| Crystal | Space group | System | Functional | Remark | Result | lab value |
|---|---|---|---|---|---|---|
| BiGe2Sb3Te8 | R3m | - | PET-MAD-S 1.6 (machine-learned potential) | - | B_0 44 GPa | - |
| S2SnZn | P-6m2 | - | rev-vdW-DF2 | - | formation energy -0.52 eV/atom | - |
| hcp technetium | P63/mmc | uniaxially strained by +1.2% along [1-100] | PET-OMAD-S (machine-learned potential) | - | strain energy 1.110 meV atom⁻¹; longitudinal stress in uniaxial tension (+) or compression (−) 1.251 GPa | - |
| BN | F-43m | - | AM05 | - | calculated band gap 4.35 eV | band gap = 6.2 eV (cubic, indirect) |
| CdSe2Te2Zn3 | Pm | at 0.5 gigapascals | r2SCAN | - | maximum distance from Zn to its first-shell neighbors 2.653 Å; relative volume change -0.935 % | - |
| normal spinel magnesium gallium oxide | - | +1.5% (001) biaxial strain | PET-MAD-S 1.6+D3(BJ) (machine-learned potential) | - | strain energy 2.661 meV atom⁻¹; average in-plane stress (σ_xx + σ_yy)/2 (tensile > 0) 2.728 GPa | - |
| GeHfO8Si2 | P2 | - | MACE-MPA-0 (machine-learned potential) | - | relative energy E_rel (reference: C222 ordering) -15.86 meV atom⁻¹ | - |
| Co (cobalt metal) | Fm-3m | - | PBE | - | DOS within ~0.2 eV of E_F 1.180 states/eV per atom; Fermi-surface average of v_F 3.724 10⁵ m/s; electron spin polarization in an energy window around E_F -73.56 %; maximum spin magnetic moment on a single atom 1.734 Bohr magnetons | Co (cubic close-packed (fcc), nanocrystalline, Fm-3m): ordered moment = 1.8 μB (film, 21.6 nm, for Co, 300 K, SQUID magnetometry) |
| NaZnSb (sodium zinc antimonide) | P4/nmm | - | LDA | doubtful | DOS within ~0.2 eV of E_F 0.122 states/eV per atom | - |
| AlCuN2Rb | P-4m2 | -0.5% (001) biaxial strain | PBE | - | net magnetic moment μ 0.13 Bohr magnetons per atom | - |
| Na4LiBr5 | I4/mmm | -1% uniaxial strain along [001] | PBE | - | volume 26.2 Å3/atom | - |
| MoSeS (molybdenum sulfoselenide) | C2/m | under biaxial strain of +2% in the (100) plane, other dimensions fixed | PBE+D3(BJ) | doubtful | electron effective mass m* 0.70 m₀ | - |
| B2Fe2Pt | Cmcm | - | PBE | - | maximum spin magnetic moment on a single atom 2.190 Bohr magnetons | - |
| AsCa3Sb | Pm-3m | uniaxially strained by -1.2% along [110] | PBE0 | - | calculated E_g^dir 1.623 eV | - |
| TiPtS4 | P2/m | - | PBE+D3(BJ) | doubtful: the gap is so narrow that the bands may be inverted | electron effective mass m* 0.41 m₀ | - |
| Li3CuB4C4 | P2/m | -1.5% uniaxial strain along [001] | PBE | - | volume 8.0 Å3/atom | - |
| elpasolite-type AgCs2F6K | - | - | r2SCAN | - | volume 19.5 Å3/atom | volume = 19.31 Å³/atom (diffraction) |
| AgCe2CoIn | Pmc21 | +1% (100) biaxial strain | PBE | doubtful | electron spin polarization in an energy window around E_F 14.65 % | - |
| ordered CdSe0.5S0.5 | P-4m2 | under uniaxial strain of +2% in the [100] direction, other dimensions fixed | PBE0@PBE | - | calculated band gap 2.27 eV | - |
| ordered In0.25Ga0.75Te | P3m1 | - | PBE+D3 | doubtful: the gap is so narrow that the bands may be inverted | orientationally averaged effective hole mass (harmonic average) 0.088 m₀ | - |
| ordered Sc0.25Al0.75N | Cm | - | r2SCAN | - | volume 11.4 Å3/atom | - |
| Pb2FeTaO6 (lead ferrotantalate) | P4/mmm | +2.4% (001) biaxial strain | HSE06 | not the ground state | maximum spin magnetic moment on a single atom 4.018 Bohr magnetons | unstrained Pb2FeTaO6 (alloy, R3m): ordered moment = 3.08 μB (for Fe, 10 K, neutron powder diffraction) |
| AlCoNi2 | P3m1 | at 2.5 gigapascals | optB88-vdW | - | net magnetic moment μ 0.45 Bohr magnetons per atom | - |
| CdLi | Pm-3m | - | PBE+D3(BJ) | - | DOS within ~0.2 eV of E_F 0.310 states/eV per atom; Fermi-surface average of v_F 11.17 10⁵ m/s | - |